DFT results

formula, space group, case, method, remark, result, experimental value
Ti2ZrSb, "Cmcm, orthorhombic", (131) slab, DFT (PBEsol), -, WF 4.17 eV, -
SnCu2Tl2S4, "Ibam, orthorhombic", -, r2SCAN+rVV10, -, volume 22.4 Å³ per atom, "volume = 22.58 Å³/atom (175 K, diffraction)"
LaInS3, Pnma, temperature: 300, r2SCAN+rVV10, -, "maximum directional lattice thermal conductivity at room temperature from the Boltzmann transport equation with r2SCAN 2.70 W/m·K; r2SCAN-BTE orientationally averaged lattice thermal conductivity at room temperature in the isotopically pure limit 2.20 W/m·K; fractional four-phonon contribution to the inverse lifetime of heat-carrying phonons at room temperature from Boltzmann transport theory at the r2SCAN level 5.1 %; thermal-conductivity-weighted median phonon mean free path at room temperature from r2SCAN BTE calculations 22.4 nm; lattice thermal conductivity along the a axis at room temperature from the Boltzmann transport equation with r2SCAN 1.90 W/m·K; lattice contribution to the thermal conductivity along b at room temperature (Boltzmann transport, r2SCAN meta-GGA) 2.70 W/m·K", -
Mn13Cu11O32, "C2/m, monoclinic", -, r2SCAN+U, -, "phonon mean free path at 50% cumulative lattice thermal conductivity at room temperature (BTE, r2SCAN+U) 34.4 nm; four-phonon contribution to the total scattering rate of heat-carrying phonons at room temperature (BTE, r2SCAN+U) 6.0 %; r2SCAN+U lattice thermal conductivity at room temperature for a grain size of 50 nm, normalized to the bulk value 63.7 %", -
β-NaFeO2-type ZnGeN2, -, -, Boltzmann equation in the hybrid HSE06, -, "ratio of coherences' conductivity κC to total lattice thermal conductivity at room temperature (Boltzmann equation, HSE06) 0.34 %; HSE06 Boltzmann-transport lattice thermal conductivity anisotropy (highest/lowest direction) at room temperature 1.08; phonon thermal conductivity κph in the direction where it is lowest, from the Boltzmann equation with HSE06 at room temperature 62.46 W/m·K; average phonon broadening relative to mode frequency at room temperature from the BTE with the HSE06 hybrid functional 0.72 %; HSE06 lattice thermal conductivity κ_lat at room temperature, averaged over x, y and z 64.8 W/m·K", -
Y2PdSb2, P63mc, -, r2SCAN+rVV10, "only rough, in a semimetal", ratio of the second-largest to the largest principal plasma energy 1, -
Ta2O5, "Pmmn, orthorhombic", (010) slab, DFT (r2SCAN), -, surface energy γ 0.82 J m⁻², -
SnHgAs2, "I-42d, tetragonal", "temperature: 300, grain: 20, mass of: Hg, mass: 112.4", "Boltzmann equation in r2SCAN+rVV10, with Hg's mass set to 112.4", without scattering by electrons, "κl,avg (300 K, BTE, r2SCAN, mass of one element modified) 1.55 W/m·K; largest principal value of the r2SCAN BTE lattice thermal conductivity tensor at room temperature with the mass of one element artificially altered 1.59 W/m·K; lowest directional κL at room temperature (r2SCAN, phonon BTE, mass of one element altered) 1.48 W/m·K; κL,max/κL,min at room temperature (r²SCAN, BTE, mass of one element modified) 1.07; mean phonon thermal conductivity of the isotopically pure crystal at room temperature from the Boltzmann transport equation in r2SCAN, with the mass of one element altered 1.55 W/m·K; κL along a at room temperature (BTE, r2SCAN, one element's mass modified) 1.59 W/m·K", -
Cd4Te3S, "P3m1, trigonal", (10-10) slab, r2SCAN+rVV10, -, surface energy γ 0.32 J m⁻², -
Li11Mn13O32, C2/m, -, "r2SCAN+U, quasi-harmonic to first order", -, directionally averaged coefficient of linear thermal expansion αL at room temperature from r2SCAN+U 10.2 ppm/°C; r²SCAN+U average coefficient of linear thermal expansion between 300 and 1000 K 12.9 ppm/°C; thermodynamic Grüneisen parameter at room temperature from r2SCAN with a Hubbard U correction 1.08; αK_T at room temperature from r²SCAN+U 3.28 MPa/K, -
TlAsO2, "Cc, monoclinic", -, r2SCAN+rVV10, -, density ρ 7.05 g/cc; energy above the lowest-energy combination of other phases -11 meV/atom; E_coh per atom 3.95 eV atom⁻¹, -
InScS3, "Cmc2_1, orthorhombic", (010) slab, r2SCAN+rVV10, -, surface energy γ 0.15 J m⁻², -
ZnMgSiTe4, "I-4, tetragonal", (001) slab, DFT (r2SCAN), -, surface energy γ 0.38 J m⁻², -
Ta2Sr4O9, "P-3c1, trigonal", -, DD-r2SCANH with spin-orbit coupling, -, calculated band gap 7.09 eV, Ta2Sr4O9 (cubic): band gap = 4.81 eV (powder)
In8Ag4K, "I4/mmm, tetragonal", -, DFT (r2SCAN), -, "r2SCAN square-wire resistivity ρ (w = 8 nm, T = 300 K, any SOC correction included) 37.0 μΩ cm; τ_Drude (300 K, r2SCAN, SOC-corrected where applicable) 7.2 fs; ρph(77 K) from Ziman's resistivity formula 5.76 μΩ cm; r2SCAN plasma energy including any spin-orbit correction 5.18 eV; d ln ρe-ph/dT at room temperature (r2SCAN, SOC-corrected where applicable) 0.340 % per K; r2SCAN electrical resistivity anisotropy ratio (max/min, including any SOC correction) 1.22", -
VFeCoGa, F-43m, -, DFT (r2SCAN), -, density ρ 8.25 g/cc; energy above the lowest-energy combination of other phases 23 meV/atom; E_coh per atom 4.45 eV atom⁻¹; Fermi-level density of states 0.35 per eV per atom, -
Ga2Fe5Si, "P4/mmm, tetragonal", -, DFT (r2SCAN), -, volume 12.1 Å³ per atom, -
zinc-blende ZnS, F-43m, -, HSEsol, -, magnetization M 0.00 μB per atom, -
CoNb4Si, "I422, tetragonal", -, DFT (r2SCAN), -, E_f -0.38 eV atom⁻¹, -
Al2Co3B2, "Cmmm, orthorhombic", -, "r2SCAN, for the best-conducting or the mean polarisation", above a zero of ε1 at 1.38 eV that is too damped to count, energy ħω_pl of the lowest plasma resonance (highest-conductivity or mean polarisation) 21.91 eV, -
In4As3S, I-42m, (111) surface, r2SCAN+rVV10, -, surface energy γ 0.43 J m⁻², -
InMg2CuSe4, "I-42m, tetragonal", -, r2SCANh, -, magnetization M 0.00 μB per atom, -
PdNiTe, "P4/nmm, tetragonal", -, G0W0@r2SCAN, -, hot-electron lifetime at 2 eV (G0W0) 5.4 fs; inelastic mean free path (IMFP) of 2 eV electrons from G₀W₀ 3.2 nm; inelastic mean free path (IMFP) of 5 eV electrons from G₀W₀ 1.7 nm; hot-hole lifetime at 2 eV (G0W0) 2.1 fs; inelastic mean free path (IMFP) of 2 eV holes from G₀W₀ 0.4 nm, -
TiCrO4, "I4_1/amd, tetragonal", -, r2SCAN+U, -, modulus of rigidity 134 GPa; Young's modulus of elasticity 345 GPa, -